* WTiSe3Te (P3m1): rVV10 unit cell dimension a 3.462 Å, lattice constant c 26.79 Å, crystallographic density Dx 7.120 g/cm³, mean NN distance 2.639 Å, shortest Te–X distance (X in the first shell) 2.776 Å, d_max from Te to its first coordination shell 2.782 Å
* hexagonal La₂O₃, +2.4% biaxial strain in the (10-10) plane: rVV10 mean atomic volume 17 Å^3/atom [observed: unstrained La2O3 (Ia-3): volume = 18.62 Å³/atom (diffraction)]
* Ti₈Fe₂ZnCd (I4/mmm), +0.75% uniaxial strain along [001]: r²SCAN min. optical phonon freq. at Γ (imag. as negative) 106.7 cm⁻¹
* Ga₂BP₃ (I-4m2): PET-OMAD-S (machine-learned potential) min. optical phonon freq. at Γ (imag. as negative) 95.48 cm⁻¹
* Ba₂TeI₂ (R-3m): optB88-vdW E_f -2.1 eV per atom
* CaCoCu2 (R3m): PBEsol calculated bandgap 0.0 eV
* TaMo₅ (Cmmm), +2% biaxial strain in the (001) plane: PBEsol (remark: doubtful) E_strained − E_unstrained 16.09 meV/atom
* TiCrRu₂Ir₄ (P4/mmm): PBEsol average DOS within approximately ±0.4 eV of the Fermi level 0.828 states/eV per atom, Voigt–Reuss–Hill shear modulus 190.7 GPa, modulus of elasticity (Hill average) 479.6 GPa, stiffness matrix element C11 627.5 GPa, stiffness matrix element C12 112.7 GPa, stiffness matrix element C13 247.3 GPa